Task: estimate the HSE result for InGaSeS2 (No. 9).
Answer: theoretical band gap 2.3 eV

Measurements on BaO (Fm-3m) find a band gap of 3.95 eV.
Q: What does r²SCAN0 give for rock-salt BaO (Fm-3m)?
A: The theoretical band gap is 4.2 eV.

Task: estimate the HSE result for La3In5O12 (No. 230).
Answer: theoretical band gap 3.7 eV

Task: estimate the r²SCAN+U result for WO(PO4) (No. 33).
Answer: theoretical band gap 1.0 eV

Q: What does rev-vdW-DF2 give for ThOs2Ge2 (No. 139)?
A: The theoretical band gap is 0.0 eV.

Measurements on SrY2S4 (Pnma) find a band gap of 3.1 eV (orthorhombic).
Q: What does HSE give for SrY2S4 (Pnma)?
A: The theoretical band gap is 2.7 eV.

Task: estimate the DD-RSH-CAM result for MgAl10O16 (No. 160).
Answer: theoretical band gap 8.7 eV

Q: What does r²SCAN+rVV10 give for BaSnSb2 (No. 140)?
A: The theoretical band gap is 0.0 eV.

Task: estimate the HSE result for Ca2ZrTiGe2O10 (No. 2).
Answer: theoretical band gap 5.0 eV

Experimentally, BiInS3 (Pnma) has a band gap of 1.3 eV (film, 500 nm, optical absorption).
Q: What does HSE give for BiInS3 (No. 11)?
A: The theoretical band gap is 2.0 eV.

Task: estimate the r²SCAN result for AgCuAl2S4 (No. 121).
Answer: theoretical band gap 1.8 eV

Q: What does r²SCAN+rVV10 give for CaAl2Ge2O8 (No. 2)?
A: The theoretical band gap is 4.6 eV.